Calculated properties

r2SCAN+rVV10 predicts that a (11-20)-oriented surface of CsInVCl6 (space group P312) (slab thickness = 13.0 Å) (remark: not the ground state) has a largest spin moment on one atom of 2.564 μB.

r2SCAN gives the Eu_Ba defect in ordered Ba0.5Sr0.5Zn (space group R3m) (site fraction 1/7) a largest spin moment on one atom of 7.004 μB.

DD-r2SCANH predicts that the Hf_Lu defect in Lu2Si2O7 (space group C2/m) (site fraction 1/6) (remark: doubtful: differences from other cells or methods may come from unequal k-meshes, smearings or other settings) has a largest spin moment on one atom of 0.379 μB.

HSE06 gives a (11-20)-oriented surface of InCrO2 (space group R-3m) (slab thickness = 9.0 Å) a largest spin moment on one atom of 2.623 μB.

LDA gives the N_O defect (next to 3 Nb) in TaNbO5 (space group P2_1/m) (N doping level: 10%) (remark: doubtful: differences from other cells or methods may come from unequal k-meshes, smearings or other settings) a largest spin moment on one atom of 0.286 μB.

r2SCAN predicts that Ba8Te4PS15 (space group Cm) has a largest spin moment on one atom of 0.338 μB.

r2SCAN gives a (110)-oriented surface of Tl2RuCl2Br4 (space group C2/m) (slab thickness = 11.3 Å) a largest spin moment on one atom of 1.414 μB.

r2SCAN gives the Se_Cl defect in Rb2LiLuCl6 (space group Fm-3m) (Se doping level: 16.7%) (remark: doubtful) a largest spin moment on one atom of 0.608 μB.

HSE06 predicts that MoGe2O6 (space group C2/c) has a largest spin moment on one atom of 1.219 μB.

HSE06 predicts that TiMnO4 (space group I-4m2) has a largest spin moment on one atom of 2.594 μB.

PBEsol predicts that a (10-10)-oriented surface of LiCrSe2 (space group P-3m1) (slab thickness = 9.5 Å) has a largest spin moment on one atom of 2.913 μB.

HSE06 predicts that Mn2FeCo5Ni12 (space group Pm) has a largest spin moment on one atom of 3.933 μB.

HSE06 gives Rb2TiF5 (space group P4/mmm) a largest spin moment on one atom of 0.905 μB.

In the lab, KMoPO5Cl (C2/m) shows an ordered moment of 0.54 μB (for Mo, 1.5 K, neutron powder diffraction). mBEEF gives KMoPO5Cl (space group P4/nmm) a largest spin moment on one atom of 0.917 μB.

HLE17 predicts that Mg3VO4 (space group Pm-3m) (remark: doubtful: the run may have ended in a false, metastable or unconverged electronic or spin state) has a largest spin moment on one atom of 0.610 μB.

PBEsol predicts that a (010) film of LiFePb2O6 (about 8 Å thick (on the ordered crystal's own axes), with Zr for the outermost Pb) has a largest spin moment on one atom of 2.608 μB.